Simulation summary

compound & symmetry & case & lab value & theory & remark & result \\
\hline
Sr₄Cd₄Pb₃Te₃ (strontium cadmium lead telluride) & Cm & -3% (001) biaxial strain & - & PET-OMAD-S (machine-learned potential) & - & average volume per atom 30.8 A^3/atom \\
Ti₃Mn₃InAs (titanium manganese indium arsenide) & Amm2 & - & - & PET-OMat-S (machine-learned potential) & - & average volume per atom 15.4 A^3/atom \\
GeSb₂Se₄ & I4̄m2 & at 6 GPa & - & LDA & - & lattice parameter along the a axis 5.470 Å; length of lattice vector c 10.70 Å; density ρ 6.559 g/cm^3; ⟨dNN⟩ 2.683 Å; minimum first-shell distance around Se 2.611 Å; longest Se bond length in the first coordination shell 2.809 Å \\
GeBiSbTe₄ & R3m & -0.5% (0001) biaxial strain & - & rev-vdW-DF2 & doubtful: the gap is so narrow that the bands may be inverted & me* 0.12 m_0 \\
ZrSi₃C₂Ge₂ & P3m1 & - & - & rev-vdW-DF2 & - & average volume per atom 15.2 A^3/atom \\
ordered Ge₀.₂₅Si₀.₇₅O₂ & C2 & - & - & PBE & - & reciprocal of the direction-averaged inverse hole effective mass 2.239 m_0 \\
MoW₂O₉ (molybdenum tungsten oxide) & Cmmm & - & - & PBEsol & - & E_form -2.08 eV/atom \\
ZnAl2CGe & P3m1 & at 16 GPa & - & PBE & - & average DOS within approximately ±0.2 eV of the Fermi level 0.319 states/eV per atom \\
α-Ti & P63/mmc & +4.5% uniaxial strain along [11-20] & - & r2SCAN & - & average DOS within approximately ±0.2 eV of the Fermi level 1.004 states/eV per atom; avg. Fermi velocity vF 3.030 10⁵ m/s \\
ScSr₂TaO₆ (scandium strontium tantalum oxide) & Pmm2 & - & - & PBE & - & lattice parameter along the a axis 4.067 Å; unit cell dimension b 8.226 Å; length of lattice vector c 4.076 Å; density ρ 6.053 g/cm^3; ⟨dNN⟩ 2.137 Å; minimum first-shell distance around Ta 1.958 Å \\
VWSe2Te2 & P3m1 & on the lattice of TaWSe2Te2 & - & rev-vdW-DF2 & - & magnetization M 0.14 Bohr magnetons per atom \\
CuCrO2 & C2/m & +1% biaxial strain in the (001) plane & - & r2SCAN & - & magnetization M 0.00 Bohr magnetons per atom \\
Pb₃HfTi₂O₉ (lead hafnium titanium oxide) & Pmm2 & - & - & LDA+U & - & calculated direct band gap 2.747 eV \\
ordered Zr₀.₅Ti₀.₅O₂ & P2₁/m & at 6 GPa & - & r2SCAN & - & average volume per atom 10.6 A^3/atom \\
NaBiPb₂O₆ (sodium bismuth lead oxide) & P4mm & fixed NaBiZr₂O₆ cell & - & r2SCAN & - & me* 0.23 m_0 \\
In₆PAs₃Sb₂ & P3m1 & -1.2% (0001) biaxial strain & - & r2SCAN & - & average volume per atom 24.0 A^3/atom \\
BaSr₂MgGe₂O₈ & P3̄m1 & -4.5% biaxial (0001) strain at constant perpendicular cell length & - & SevenNet-l3i5 (machine-learned potential) & - & E_strain 41.14 meV/atom; mean in-plane stress (negative in compression) -11.18 GPa \\
intermetallic YbMg₂Bi₂ & P3̄m1 & +2.4% biaxial (0001) strain at constant perpendicular cell length & unstrained YbMg2Bi2 (P-3m1): band gap = 0.3 eV (powder, thermal gap from Arrhenius fit of intrinsic resistivity) & PBE & doubtful: the gap is so narrow that the bands may be crossed or inverted; 4f levels left out & calculated direct band gap 0.079 eV \\
Zr₂Ge₂TeO & P4mm & - & - & PBE & - & lattice parameter along the a axis 3.537 Å; length of lattice vector c 9.078 Å; density ρ 6.892 g/cm^3; ⟨dNN⟩ 2.636 Å \\
orthorhombic PtSi & Pnma & - & - & LDA & - & average DOS within approximately ±0.2 eV of the Fermi level 0.231 states/eV per atom \\
intermetallic TaNbMo₃ & R3m & +2.4% [11̄00] uniaxial strain & - & r2SCAN & - & average DOS within approximately ±0.2 eV of the Fermi level 0.489 states/eV per atom; E_strain 6.508 meV/atom; tension-positive uniaxial stress 5.271 GPa \\
WMoS2Se2 & P-6m2 & +0.5% biaxial strain in the (0001) plane & - & rev-vdW-DF2 & - & E_strain 0.761 meV/atom; mean in-plane stress (negative in compression) 1.225 GPa \\
NiAs-type niobium monosulfide & - & +1% (0001) biaxial strain & unstrained NbS (P63/mmc): volume = 15.42 Å³/atom (diffraction) & MS2 & - & average volume per atom 15.6 A^3/atom \\
CdSO4 & F-43m & at 1.5 GPa & CdSO4 (Pmn21) at ambient pressure: volume = 12.12 Å³/atom (diffraction) & MACE-MPA-0 (machine-learned potential) & - & average volume per atom 24.1 A^3/atom \\
Na4HgP2 & R-3m & - & - & PBEsol & - & lowest zone-center optical phonon frequency (negative if imaginary) 42.12 cm⁻¹ \\
SnMgSeTe & R3m & - & - & LDA & - & calculated band gap 0.00 eV \\
InGa3N4 & P3m1 & on the lattice of InAl3N4 & In0.25Ga0.75N (alloy, wurtzite, P63mc): band gap = 2.71 eV (film, spectroscopic ellipsometry) & HSEsol & - & calculated direct band gap 1.982 eV \\
Hf₂CS₂ & I4/mmm & - & - & PBE+D3(BJ) & - & average volume per atom 19.7 A^3/atom \\
GeBiSbSe₄ & I4̄m2 & - & - & PET-OMat-S (machine-learned potential) & - & average volume per atom 27.8 A^3/atom \\
MoSn₂S₆ (molybdenum tin sulfide) & C2/m & - & - & r2SCAN+rVV10 & - & average DOS within approximately ±0.2 eV of the Fermi level 0.236 states/eV per atom; spin polarization near EF 36.59 %; maximum local spin moment 1.438 Bohr magnetons \\
BaPbZr2O6 & Pmm2 & +3% biaxial strain in the (001) plane & - & LAK & doubtful & reciprocal of the direction-averaged inverse hole effective mass 1.739 m_0 \\
ordered Sc₀.₅Al₀.₅N & C2/m & shear strain of +1.5% between the [010] and [100] directions & - & RPBE & - & calculated band gap 0.82 eV \\